Computed values

PET-OMat-S (machine-learned potential) run on BeTe [#216], under 6 GPa pressure finished: cell volume per atom = 20.8 A^3/atom
GFN1-xTB (tight binding) run on anatase (TiO2) finished: cell volume per atom = 10.2 A^3/atom [experimental value: volume = 12.01 Å³/atom (diffraction)]